Calculated properties

compound, symmetry, case, experiment, method, remark, result
tetragonal AgCu2PS4, I-42m, -, -, RPA@r²SCAN, -, E_form -0.41 eV/atom
monoclinic Zr2Au4Ga3, C2/m, -, -, PET-MAD-S 1.6 (machine-learned potential), -, volume per atom 18.4 Å³ per atom
trigonal Mn3NbZn8, P3m1, at 15 GPa, -, DFT (LDA), -, "near-Fermi-level density of states (DOS, window half-width ≈ 0.4 eV) 0.597 states/eV per atom; spin polarisation near the Fermi level -37.41 %"
monoclinic antimony pentachloride, P2_1/c, at 2 GPa, -, vdW-DF3-opt2, -, calculated bandgap 1.58 eV
rhombohedral Cd3HgZnS5, R3m, -, -, evGW0@r²SCAN, -, calculated bandgap 1.52 eV
monoclinic CrIBr2, C2, spins ferromagnetic, -, r²SCAN+rVV10, -, largest atomic spin magnetic moment 3.010 μB
orthorhombic Mg4Sn3S7, Imm2, at 1.5 GPa, -, DFT-HSE06, -, cell parameter a 3.777 Å; b-axis lattice constant 5.508 Å; c-axis lattice parameter 27.49 Å; D_calc 3.936 g/cm3; ⟨dNN⟩ 2.617 Å; shortest Mg–neighbor distance in the first coordination shell 2.530 Å
orthorhombic C5H5BrClN, Pca2_1, at 1.5 GPa, -, rVV10, without LO-TO splitting, top zone-centre optical mode 3162 1/cm
orthorhombic Zr5Co, Cmmm, -, -, DFT-HSE06, -, E_form 0.08 eV/atom
cubic ScGaBr6, Fm-3m, -, -, mTASK, doubtful, direction-averaged hole mass mh (harmonic mean) 1.144 m_0
triclinic C28H12F4N4O2S2, P-1, at 3 GPa, -, DFT (LDA), doubtful: the gap is so narrow that the bands may be inverted, CBM effective mass 1.36 m_0
trigonal MgHfN2, P3m1, -1.5% biaxial strain in the (11-20) plane, -, DFT-PBEsol, -, volume per atom 12.1 Å³ per atom
trigonal Co2Al3, P-3m1, +1% biaxial strain in the (11-20) plane, -, DFT-r2SCAN, -, cell parameter a 4.011 Å; c-axis lattice parameter 4.882 Å; D_calc 4.894 g/cm3; ⟨dNN⟩ 2.410 Å; shortest Co–neighbor distance in the first coordination shell 2.401 Å; maximum first-shell Co–neighbour separation r_max 2.714 Å
monoclinic beryllium diphosphide, P2_1/c, at 2.5 GPa, -, DFT-r2SCAN, -, calculated min. direct gap 1.263 eV
CoPt2Ni3Si6, P4mm, +1% uniaxial strain along [110], -, SG4, -, volume per atom 12.4 Å³ per atom
chalcopyrite cadmium tin arsenide, -, +2% uniaxial strain along [100], -, DFT-PBEsol, -, volume per atom 28.2 Å³ per atom
tetragonal In2GaAl2As5, I-4m2, on the lattice of In2GaAl2Sb5, -, PET-OMAD-S (machine-learned potential), -, VRH shear modulus G 24.78 GPa; E_Hill 52.54 GPa; C11 54.59 GPa; C12 -0.77 GPa; C13 5.97 GPa; C33 47.73 GPa
rhombohedral Sc4CdCu2Zn, R-3m, -, -, rMS-RPBEl, doubtful: it includes the strain energy of another functional's geometry, E_form -0.30 eV/atom
SrCuO2, Cmcm, +2% uniaxial strain along [010], -, DFT-r2SCAN, -, volume per atom 13.5 Å³ per atom
fergusonite lutetium niobate, C2/c, "+2% uniaxial strain along [010], other dimensions held", -, DFT-PBEsol, -, direction-averaged hole mass mh (harmonic mean) 1.731 m_0; E(ε) − E(0) 3.400 meV/atom; applied uniaxial stress (σ > 0 for tension) 4.518 GPa
monoclinic In3PAsSb, Pm, "+2% biaxial strain in the (001) plane, other dimensions held", -, DFT (LDA), -, E(ε) − E(0) 9.503 meV/atom; mean biaxial stress (tension positive) 2.526 GPa
tetragonal BaLaRu2O6, P4/mmm, -, -, DFT-PBEsol, doubtful, volume per atom 12.3 Å³ per atom
SiGeO4, Cmmm, -, -, DFT-PBEsol, -, softest optical mode frequency at q = 0 (negative if unstable) 181.6 1/cm
orthorhombic Nb2NiPt, Pmm2, at 2 GPa, -, DFT-PBEsol, -, volume per atom 14.9 Å³ per atom
orthorhombic CaCoIn, Pnma, at 1.5 GPa, -, MACE-MPA-0 (machine-learned potential), -, volume per atom 21.0 Å³ per atom
monoclinic HgZn3SSe3, Cm, +2.4% biaxial strain in the (001) plane, -, DFT-HSE06, -, calculated min. direct gap 1.571 eV
triclinic W2Mo2Ni, P1, +0.75% biaxial strain in the (001) plane, -, EAM (force field), -, volume per atom 15.3 Å³ per atom
Ag2GeS3, Cmc21, -, -, DFT-PBEsol, -, CBM effective mass 0.11 m_0
orthorhombic CsRb3P2Cl10, Pmm2, -, -, DFT-PBEsol, -, E_form -1.37 eV/atom
monoclinic C16H10ZnN4S4, C2, -, -, DFT (LDA), -, CBM effective mass 2.86 m_0
monoclinic phosphoric acid, Cm, at 4 GPa, -, rev-vdW-DF2, -, CBM effective mass 0.48 m_0
8H-zinc sulfide, -, +1.2% biaxial strain in the (11-20) plane, "unstrained ZnS (8-layer polytype, P63mc): volume = 19.71 Å³/atom (diffraction)", DFT-PBEsol, -, volume per atom 19.5 Å³ per atom